| Compound | Space group | System | Method | Theoretical energy gap [eV] | measured |
|---|---|---|---|---|---|
| elpasolite Cs2KBiCl6 | - | - | HSE06 hybrid DFT | 5.0 | optical gap 3.35 eV (powder, diffuse reflectance) |
| Nb3AsP2 | Cm | Cm order with 25% unlike pairs | GGA-PBE | 0.0 | - |